Calculated properties

Within DFT-PBEsol, ZrTa$_2$C$_3$ [C2/m, no. 12] ((001)-plane biaxial strain: +1.5%) is found to have a calculated VBM–CBM gap of 0.00 eV.
Within DFT-PBEsol, Ce$_3$Ga [Pm$\bar{3}$m, no. 221] (remark: doubtful) is found to have a net magnetic moment μ of 0.22 μ_B/atom.
Within DFT (r2SCAN), YCd$_3$ [Fm$\bar{3}$m, no. 225] (at 3 gigapascals) is found to have a DOS within ~0.2 eV of E$_F$ of 0.290 states/eV per atom and a mean Fermi velocity ⟨v$_F$⟩ of 9.192 10⁵ m/s.
Within DFT (LDA), Mn3AlC [Pm-3m] (no spin) is found to have a DOS within ~0.4 eV of E$_F$ of 1.564 states/eV per atom.
ordered InGa$_{0.5}$Al$_{0.5}$O$_3$ [R3, no. 146] (uniaxial [0001] strain of +0.75%) was studied in DFT-PBE, where its directionally averaged hole effective mass (harmonic mean) equals 1.820 m0, its strain energy equals 0.396 meV/atom and its applied uniaxial stress (σ > 0 for tension) equals 1.717 GPa.
TaCu [P4/nmm] was studied in DFT (r2SCAN), where its DOS within ~0.2 eV of E$_F$ equals 0.894 states/eV per atom and its mean Fermi velocity ⟨v$_F$⟩ equals 3.369 10⁵ m/s.
Within DFT-PBEsol, SiZrN$_2$ [P4/mmm, no. 123] is found to have a bulk modulus B$_0$ of 205 GPa.
Within hybrid DFT (HSE06), CaPbTi2O6 [P4mm] (at 10 GPa) is found to have a calculated VBM–CBM gap of 3.29 eV.
Within PBE0@PBE, cubic zinc sulfide is found to have a calculated VBM–CBM gap of 4.15 eV. Experiment gives ZnS (F-43m) a band gap of 3.6 eV (β, 0 K).
Within PET-OMAD-S (machine-learned potential), cubic strontium titanate ((111)-plane biaxial strain: -2%) (remark: without LO-TO splitting) is found to have a highest-frequency Γ mode without LO–TO splitting of 570 cm-1. Measurements on unstrained SrTiO3 (cubic perovskite, Pm-3m) find a highest zone-centre phonon of 546.1 cm⁻¹ (single crystal, 300 K, FTIR reflectivity).
Within MACE-MPA-0 (machine-learned potential), TiAlO3 [R3c, rhombohedral] is found to have a bulk modulus B$_0$ of 197 GPa.
fct iron platinum (at 1.5 gigapascals) was studied in DFT (r2SCAN), where its net magnetic moment μ equals 1.77 μ_B/atom. Experimentally, FePt (P4/mmm) at ambient pressure has a net moment of 1.7 μB/atom.
Within SevenNet-0 (machine-learned potential), WMoCuAl$_5$ [P4/mmm, no. 123] ((001)-plane biaxial strain: -1.6%) is found to have a cell volume per atom of 14.6 Å³ per atom.
Within rev-vdW-DF2, calcium chloride (CaCl$_2$) [R$\bar{3}$m, no. 166] is found to have a modulus of rigidity (Hill average) of 10.56 GPa, an E$_{VRH}$ of 26.79 GPa, an elastic stiffness constant C$_{11}$ of 48.84 GPa, an elastic stiffness constant C$_{12}$ of 14.46 GPa and an elastic stiffness constant C$_{13}$ of 13.05 GPa.
Within DFT-PBEsol, Zn2Ta2O7 [C2/m] (remark: doubtful: it includes the strain energy of another functional's geometry) is found to have a formation enthalpy of -2.25 eV/atom.
Within DFT-PBEsol, AlTiNbO$_6$ [P4$_2$nm, no. 102] (uniaxial [110] strain of +2%) is found to have a length of lattice vector a of 4.625 Å, a cell parameter along the c axis of 8.784 Å, a density ρ of 4.662 g/cm³, an average nearest-neighbour interatomic distance of 1.927 Å, a minimum distance from O to its nearest neighbors of 1.889 Å and a maximum first-shell bond length around oxygen of 2.029 Å.
Within DFT-PBEsol, Mg$_4$AlSb [R$\bar{3}$m, no. 166] is found to have a density ρ of 2.722 g/cm³, an average nearest-neighbour interatomic distance of 2.804 Å, a length of lattice vector a of 4.688 Å, a cell parameter along the c axis of 23.65 Å and a mean bond length between the Al site and its 8 nearest neighbours of 2.804 Å.
Within DFT (LDA), Ge$_2$O$_3$ [Cmcm, no. 63] is found to have a m$_e$* of 0.97 m0.
ordered InSe$_{0.5}$S$_{0.5}$ [P$\bar{6}$m2, no. 187] was studied in DFT (LDA), where its formation enthalpy equals -0.57 eV/atom.
Within DFT (LDA), Cu3Ti-type Cu$_3$Sn ((001)-plane biaxial strain: +0.75%) is found to have a maximum first-shell bond length around copper of 2.900 Å and a strain perpendicular to the (001) plane of -1.027 %.
Within rev-vdW-DF2, columbite titanium dioxide is found to have a calculated minimum vertical band gap of 2.596 eV. In experiments on TiO2 (anatase, I41/amd), the smallest direct gap is 3.98 eV (experiment quoted from earlier work).
karrooite (magnesium dititanate) [Cmcm, no. 63] ((100)-plane biaxial strain: +2%) was studied in DFT-PBEsol (remark: doubtful), where its directionally averaged hole effective mass (harmonic mean) equals 1.797 m0.
Within DFT (r2SCAN), double perovskite Cs$_2$AgInF$_6$ is found to have a density ρ of 5.387 g/cm³, an average nearest-neighbour interatomic distance of 2.346 Å, a length of lattice vector a of 9.057 Å and a mean bond length between the F site and its 2 nearest neighbours of 2.264 Å.
ordered AlP$_{0.5}$As$_{0.5}$ [P3m1, no. 156] ((0001)-plane biaxial strain: +1%) was studied in DFT-PBE, where its strain perpendicular to the (0001) plane equals -0.452 %.